DFT results

| Compound | Space group | Case | experiment | Functional | Remark | Result |
|---|---|---|---|---|---|---|
| BaMgAsF | P4/nmm | - | - | GGA-PBEsol | - | E$_{f}$ -2.06 eV/atom |
| half-Heusler NiScSb | - | - | - | GGA-PBE | - | minimum optical phonon frequency ω$_{min}$ at the Γ point (imaginary modes negative) 193.9 cm^-1 |
| CoMgO$_{2}$ | #166 | at 8 GPa | - | r²SCAN | - | largest local spin magnetic moment μ$_{spin}$ 2.557 μ_B |
| AlB$_{5}$P$_{6}$ | #38 | - | - | PBE+D3(BJ) | - | a 6.804 Å; lattice constant b 3.282 Å; c lattice constant 17.51 Å; ρ 2.267 g/cm^3; average nearest-neighbor distance 1.884 Å; minimum first-shell coordination distance d$_{min}$ of B 1.788 Å |
| Bi$_{2}$Te$_{3}$ | - | two-dimensional structure | - | MS2 | - | CBM depth below vacuum 4.40 eV |
| ordered Sn$_{0.5}$Ge$_{0.5}$O$_{2}$ | #164 | under biaxial strain of +2% in the (0001) plane | - | rVV10 | - | mean atomic volume 12.9 Å^3/atom |
| ZnO | #136 | uniaxial strain ε = +1% along [001] | unstrained ZnO (P63mc): band gap = 3.37 eV (300 K) | r²SCAN | - | calculated direct band gap 1.163 eV |
| ScLaO$_{3}$ | #221 | same cell size and shape as LaFeO$_{3}$ | unstrained ScLaO3 (Pnma): band gap = 6.0 eV (onset of optical conductivity) | GGA-PBE | - | calculated direct band gap 2.789 eV |
| MoWTa | #42 | uniaxial strain ε = +3% along [100] | - | GGA-PBE | - | a 3.308 Å; lattice constant b 4.549 Å; c lattice constant 13.44 Å; ρ 15.14 g/cm^3; average nearest-neighbor distance 2.756 Å; minimum first-shell coordination distance d$_{min}$ of Mo 2.731 Å |
| 1T-PtSe2 | P-3m1 | - | - | vdW-DF-C09 | doubtful | N(E) within ~0.2 eV of E$_{F}$ 0.231 states/eV per atom; average Fermi velocity 3.937 10⁵ m/s |
| Nb$_{3}$MnLi$_{2}$O$_{8}$ | #160 | - | - | HSE | - | net spin moment 0.14 μ_B/atom |
| ZrMoS$_{4}$ | #65 | - | - | GGA-PBE | - | N(E) within ~0.2 eV of E$_{F}$ 0.774 states/eV per atom |
| Zn$_{3}$CdMgO$_{5}$ | #160 | under biaxial strain of -1.5% in the (10$\bar{1}$0) plane | - | GGA-PBE | - | (10$\bar{1}$0) out-of-plane strain 1.641 % |
| CoY$_{2}$SrO$_{5}$ | #71 | under biaxial strain of -2.4% in the (001) plane | - | GGA-PBEsol | doubtful: the k-mesh, or the interpolation on it, may be too coarse | largest local spin magnetic moment μ$_{spin}$ 1.669 μ_B |
| Al$_{2}$YScN$_{4}$ | #123 | - | - | AM05 | - | mean atomic volume 11.0 Å^3/atom |
| Cr$_{2}$Sc | #194 | - | - | GGA-PBEsol | - | B$_{0}$ 161 GPa |
| Th$_{2}$Sb$_{2}$SeO | #11 | at 3 GPa | - | GGA-PBEsol | - | N(E) within ~0.4 eV of E$_{F}$ 0.495 states/eV per atom |
| AlIn$_{2}$As$_{3}$ | #9 | under biaxial strain of +1% in the (010) plane | - | GGA-PBEsol | doubtful: the gap is so narrow that the bands may be inverted | CBM effective mass 0.02 mₑ |
| Ca$_{4}$PI$_{5}$ | #139 | - | - | GLLB-SC | - | CBM effective mass 0.46 mₑ |
| 3C-SiC | #216 | uniaxial strain ε = +2% along [110] | unstrained SiC (F-43m): volume = 10.35 Å³/atom (diffraction) | GFN1-xTB (tight binding) | - | mean atomic volume 11.4 Å^3/atom |
| c-ZrO$_{2}$ | - | - | volume = 10.99 Å³/atom (diffraction) | r2SCAN+SOC | - | mean atomic volume 11.0 Å^3/atom |
| CaB2PtO6 | R-3 | +1% biaxial strain in the (10-10) plane | - | SevenNet-l3i5 (machine-learned potential) | - | total energy per atom referenced to zero strain 1.270 meV atom⁻¹; direction-averaged in-plane stress σ$_{ip}$ (positive for tension) 1.834 GPa |
| rock-salt SnS | - | - | SnS (Pnma): longitudinal speed of sound = 3715 m/s (ultrasonic pulse echo), transverse speed of sound = 1701 m/s, or 1.701 km/s (ultrasonic pulse echo); SnS (phase not stated): Debye temperature = 270 K (80 K) | GGA-PBEsol | - | polycrystalline longitudinal elastic wave velocity v$_{l}$ 4.467 km s⁻¹; aggregate shear-wave velocity V$_{S}$ 2.523 km s⁻¹; θ$_{D}$ from elastic constants 291.2 K |
| theta-Ni$_{2}$Si | #194 | at 10 GPa | Ni2Si (P63/mmc) at ambient pressure: volume = 10.22 Å³/atom (diffraction) | PET-MAD-S 1.6 (machine-learned potential) | - | mean atomic volume 10.2 Å^3/atom |